compound & symmetry & case & method & remark & volume per atom [Å³ per atom] & measured \\
\hline
cubic ZnPd2Ag & Fm-3m & - & OFR2 & - & 14.8 & - \\
rhombohedral HgBe4SSe4 & R3m & - & DFT-r2SCAN & - & 18.7 & - \\
trigonal SrRu2S6 & P-31m & - & DFT-r2SCAN & - & 19.0 & - \\
Mo3Te4 & R-3 & -2% uniaxial strain along [0001] & DFT-r2SCAN & - & 26.3 & unstrained Mo3Te4 (R-3): volume 24.94 Å³/atom (293 K, diffraction) \\
rhombohedral Al6C3N2 & R-3m & at 3 gigapascals & DFT-r2SCAN & - & 11.0 & Al6C3N2 (R-3m) at ambient pressure: volume 11.08 Å³/atom (diffraction) \\
monoclinic Ba3Ca3CdAu4 & Cm & - & DFT-r2SCAN & - & 31.8 & - \\
tetragonal Sc2In3Ga2N7 & I4mm & at 6 gigapascals & DFT-PBEsol & - & 11.1 & - \\
C2H6N10O2 & P-1 & - & HSE06+D3(BJ) & - & 9.1 & volume 8.73 Å³/atom (153 K, diffraction) \\
monoclinic Ca4AgPd3Zn2 & C2 & - & DFT-HSE06 & - & 22.4 & - \\
rhombohedral B4Al3NAs6 & R3m & - & PET-OMat-S (machine-learned potential) & - & 16.8 & - \\
tetragonal Hf2Ti2IrCu & P4/mmm & - & DFT-HSE06 & - & 17.0 & - \\
rhombohedral PtNi2Ge4 & R-3m & under biaxial strain of +2.4% in the (0001) plane & DFT-r2SCAN & - & 15.8 & - \\
tetragonal AgYF4 & P4/mmm & - & LAK & - & 14.5 & - \\
tetragonal Hf2Ni2AlAs & I-42d & +2% [001] uniaxial strain & DFT-r2SCAN & - & 16.9 & - \\
trigonal CaLaPd2As2 & P-3m1 & under biaxial strain of -1.5% in the (0001) plane & SevenNet-l3i5 (machine-learned potential) & - & 21.9 & - \\
rhombohedral GaB4P5 & R3m & under biaxial strain of -1% in the (0001) plane & DFT-r2SCAN & - & 12.9 & - \\
FeCoPd4Ni10 & C2/m & +0.5% uniaxial strain along [010] & DFT-PBEsol & - & 11.8 & - \\
monoclinic MgNi2O3 & C2/c & - & DFT-r2SCAN & not the ground state & 9.2 & - \\
tetragonal Mn3AuN & P-4m2 & under biaxial strain of +1.5% in the (110) plane & MACE-MPA-0 (machine-learned potential) & doubtful & 12.8 & - \\
NpCl3 & P63/m & +1% uniaxial strain along [0001] & MACE-MPA-0 (machine-learned potential) & - & 26.0 & unstrained NpCl3 (P63/m): volume 25.36 Å³/atom (diffraction) \\
monoclinic AgCu3 & C2/m & under biaxial strain of +1.2% in the (001) plane & EAM (force field) & - & 13.5 & - \\
rhombohedral Al7PBi2Sb4 & R3m & - & PET-OMAD-S (machine-learned potential) & - & 28.5 & - \\
tetragonal CaCoAs2 & P4/nmm & at 6 gigapascals & DFT-HSE06 & doubtful: the cells may be in different spin or electronic states, so their differences needn't come from the stated change & 17.2 & - \\
monoclinic SbS2 & C2/m & - & MACE-MPA-0+D3(BJ) (machine-learned potential) & - & 24.8 & - \\